According to PBEsol, Ga-doped polar orthorhombic Hf₀.₅Zr₀.₅O₂ (Pca2₁) with Ga on 6.25% of cation sites and charge-compensating vacancies on 1.56% of O sites ((111) film, +2% biaxial strain, one Hf₁₅Zr₁₅Ga₂O₆₃ SQS) (remark: not checked against measurements) has a lattice constant a of 5.285 Å, a lattice constant b of 5.054 Å and a lattice constant c of 5.079 Å.

According to r2SCAN+rVV10, aluminum- and gallium-doped Pca2_1 ZrO₂ with the two dopants on 3.12% and 3.12% of the cation sites respectively and 1.56% of the O sites vacant for charge compensation (fully relaxed, single Zr₃₀AlGaO₆₃ SQS) (remark: not checked against measurements) has a lattice constant a of 5.260 Å, a lattice constant b of 5.047 Å and a lattice constant c of 5.074 Å.

According to LDA, polar orthorhombic (Pca21) ZrO2 with Al on 6.25% of the cation sites and compensating vacancies on 1.56% of the O sites ((111) film at 0% biaxial strain, one quasi-random Zr30Al2O63 cell) (remark: not checked against measurements) has a lattice constant a of 5.191 Å, a lattice constant b of 5.004 Å and a lattice constant c of 5.006 Å.

According to LDA, (Li, P)-codoped w-GaN with Li on 4.17% and P on 4.17% of cation sites (fully relaxed, single Ga₄₄Li₂P₂N₄₈ SQS) (remark: not checked against measurements) has a lattice constant a of 3.141 Å and a lattice constant c of 5.123 Å.

At the PBEsol level, rutile TiO2 with 1 Al for Ti and 1 Sb for Ti in 8 formula units (lowest arrangement found, stress-free, space group Cm, the ideal rutile cell's axes a ≤ b) (remark: not checked against measurements) shows a lattice constant a of 4.588 Å, a lattice constant b of 4.588 Å, a lattice constant c of 2.956 Å, a volume per formula unit of 31.10 Å³ and a largest deviation of a cell angle from 90° of 0.1 degrees.

At the PBEsol level, w-Al₀.₇₅Sc₀.₂₅N:(Si,C) with Si substituting 8.33% of cations and C substituting 8.33% of anions (fully relaxed, single Al₃₂Sc₁₂Si₄C₄N₄₄ SQS) (remark: not checked against measurements) shows a lattice constant a of 3.230 Å and a lattice constant c of 4.968 Å.

At the LDA level, a (111) superlattice of perovskite SrTiO3 and LaScO3 (3 and 1 cation planes in turn, stress-free, space group P1, pseudocubic axes a ≤ b ≤ c) (remark: not checked against measurements) shows a lattice constant a of 3.880 Å, a lattice constant b of 3.894 Å, a lattice constant c of 3.896 Å, a volume per formula unit of 58.87 Å³, a mean bond angle at the anions that join octahedra of 162.4 degrees and a largest deviation of a cell angle from 90° of 0.3 degrees.

According to r2SCAN+rVV10, layered hexagonal phase of AlN with an indium cation fraction of 8.33%, constrained to stay flat (wz (0001) in-plane lattice, ε∥ = -1%, 1 SQS, Al₄₄In₄N₄₈) (remark: not checked against measurements) has a lattice constant a of 3.107 Å and a lattice constant c of 4.590 Å.

At the PBEsol level, (Sr, Ti)-codoped w-AlN with Sr on 4.17% and Ti on 4.17% of cation sites (fully relaxed, single Al₄₄Sr₂Ti₂N₄₈ SQS) (remark: not checked against measurements) shows a lattice constant a of 3.157 Å and a lattice constant c of 5.021 Å.

At the LDA level, zinc blende Al0.67Sc0.33N with Gd on 8.33% of the cation sites (stress-free, one quasi-random Al28Sc16Gd4N48 cell) (remark: not checked against measurements) shows a lattice constant a of 4.567 Å.

According to PBEsol, rock salt Al0.75Sc0.25N with In on 16.7% of the cation sites (stress-free, one quasi-random Al28Sc12In8N48 cell) (remark: not checked against measurements) has a lattice constant a of 4.283 Å.

According to r2SCAN+rVV10, layered hexagonal (held flat) AlN with Lu on 16.7% of the cation sites (clamped to the wurtzite phase's (0001) plane at -2% biaxial strain, one quasi-random Al40Lu8N48 cell) (remark: not checked against measurements) has a lattice constant a of 3.143 Å and a lattice constant c of 4.715 Å.

At the r2SCAN level, tetragonal CaAg₂Ge₂ (I4/mmm) shows a lattice constant a of 4.3172 Å and a lattice constant c of 10.9248 Å. As measured, it has a = 4.33, c = 10.93 Å (ThCr2Si2 type).

According to HSE06, polar orthorhombic (Pca21) ZrO2 with Ta on 3.12% of the cation sites and N on 1.56% of the anion sites (stress-free, one quasi-random Zr31TaO63N cell) (remark: not checked against measurements) has a lattice constant a of 5.266 Å, a lattice constant b of 5.052 Å and a lattice constant c of 5.081 Å.

According to PBEsol, Pb-doped polar orthorhombic HfO₂ (Pca2₁) with Pb on 6.25% of cation sites and charge-compensating vacancies on 3.12% of O sites (fully relaxed, single Hf₃₀Pb₂O₆₂ SQS) (remark: not checked against measurements) has a lattice constant a of 5.260 Å, a lattice constant b of 5.009 Å and a lattice constant c of 5.079 Å.

At the r2SCAN level, rock-salt YSb (Fm-3m) (remark: without dispersion, so weakly bound layers or chains may lie too far apart) shows a lattice constant a of 6.209 Å. As measured, YSb (Fm-3m) has a = 6.165 Å (diffraction).

At the r2SCAN level, AlB2-type tantalum diboride (P6/mmm) shows a lattice constant a of 3.090 Å and a lattice constant c of 3.304 Å. In the lab, TaB2 (P6/mmm) shows a = 3.098, c = 3.241 Å (AlB2 type).

According to PBEsol, (B, Y)-codoped w-AlN with B on 4.17% and Y on 4.17% of cation sites (fully relaxed, single Al₄₄B₂Y₂N₄₈ SQS) (remark: not checked against measurements) has a lattice constant a of 3.119 Å and a lattice constant c of 4.982 Å.

At the HSE06 level, polar orthorhombic (Pca21) ZrO2 with Y on 12.5% of the cation sites, Ge on 6.25% of the cation sites and compensating vacancies on 3.12% of the O sites (stress-free, one quasi-random Zr26Y4Ge2O62 cell) (remark: not checked against measurements; the polar phase is strongly distorted) shows a lattice constant a of 5.260 Å, a lattice constant b of 5.099 Å and a lattice constant c of 5.126 Å.

According to LDA, rock-salt MgO ((111) film at +2% biaxial strain, space group R-3m, pseudocubic axes a ≤ b ≤ c) (remark: not checked against measurements) has a lattice constant a of 4.207 Å, a lattice constant b of 4.207 Å, a lattice constant c of 4.207 Å, a volume per formula unit of 18.60 Å³ and a largest deviation of a cell angle from 90° of 1.0 degrees.

According to r2SCAN+rVV10, Ga₀.₇₅Sc₀.₂₅N (wurtzite), B content 2.08% of cation sites (fully relaxed, single Ga₃₅Sc₁₂BN₄₈ SQS) (remark: not checked against measurements) has a lattice constant a of 3.256 Å and a lattice constant c of 5.164 Å.

According to LDA, cation-codoped polar orthorhombic ZrO₂ containing Sr (3.12% of cation sites) and W (3.12% of cation sites) (fully relaxed, single Zr₃₀SrWO₆₄ SQS) (remark: not checked against measurements) has a lattice constant a of 5.222 Å, a lattice constant b of 5.029 Å and a lattice constant c of 5.046 Å.

At the r2SCAN+rVV10 level, anatase TiO2 with 2 Y for Ti and 1 O vacancy in 12 formula units (lowest arrangement found, stress-free, space group P1, the ideal anatase cell's axes a ≤ b) (remark: not checked against measurements) shows a lattice constant a of 3.792 Å, a lattice constant b of 3.860 Å, a lattice constant c of 10.033 Å, a volume per formula unit of 36.72 Å³ and a largest deviation of a cell angle from 90° of 0.4 degrees.

At the LDA level, perovskite SrTiO₃:Zn (1 Zn_Sr per 4 f.u.) (stress-free, space group Pm, pseudocubic axes a ≤ b ≤ c) (remark: not checked against measurements) shows a lattice constant a of 3.783 Å, a lattice constant b of 3.814 Å, a lattice constant c of 3.915 Å, a volume per formula unit of 56.48 Å³, a mean bond angle at the anions that join octahedra of 156.9 degrees and a largest deviation of a cell angle from 90° of 1.6 degrees.

According to PBEsol, Er-doped polar orthorhombic ZrO₂ (Pca2₁) with Er on 6.25% of cation sites and charge-compensating vacancies on 1.56% of O sites ((111) film, +2% biaxial strain, one Zr₃₀Er₂O₆₃ SQS) (remark: not checked against measurements) has a lattice constant a of 5.302 Å, a lattice constant b of 5.106 Å and a lattice constant c of 5.130 Å.

According to r2SCAN+rVV10, GaN (wurtzite), Y content 25% of cation sites (fully relaxed, single Ga₃₆Y₁₂N₄₈ SQS) (remark: not checked against measurements) has a lattice constant a of 3.341 Å and a lattice constant c of 5.268 Å.

According to r2SCAN, polar orthorhombic (Pca21) HfO2 with Sr on 6.25% of the cation sites and compensating vacancies on 3.12% of the O sites ((001) film at -2% biaxial strain, one quasi-random Hf30Sr2O62 cell) (remark: not checked against measurements) has a lattice constant a of 5.168 Å, a lattice constant b of 4.935 Å and a lattice constant c of 5.177 Å.

At the LDA level, Mg/Ta co-substituted AlN in the layered hexagonal phase, kept flat, with cation-site fractions of 25% and 12.5%, respectively (wz (0001) in-plane lattice, ε∥ = +1%, 1 SQS, Al₃₀Mg₁₂Ta₆N₄₈) (remark: not checked against measurements) shows a lattice constant a of 3.233 Å and a lattice constant c of 4.364 Å.

At the r2SCAN level, Zn/V co-doped rocksalt AlN with 33.3% Zn and 16.7% V on the cation sites (fully relaxed, single Al₂₄Zn₁₆V₈N₄₈ SQS) (remark: not checked against measurements) shows a lattice constant a of 4.168 Å.

At the RPBE level, AlB2-type lutetium diboride (P6/mmm) shows a lattice constant a of 3.257 Å and a lattice constant c of 3.727 Å. When LuB2 (P6/mmm) is measured, a = 3.246, c = 3.704 Å (hexagonal).

At the PBEsol level, tetragonal ScNi₂Si₂ (I4/mmm) shows a lattice constant a of 3.7685 Å and a lattice constant c of 9.5346 Å. Experimentally, it has a = 3.806, c = 9.579 Å (tetragonal).

At the r2SCAN+rVV10 level, layered hexagonal phase of Al₀.₈₃Sc₀.₁₇N with a gallium cation fraction of 16.7%, constrained to stay flat (fully relaxed, single Al₃₂Sc₈Ga₈N₄₈ SQS) shows a lattice constant a of 3.364 Å and a lattice constant c of 4.287 Å.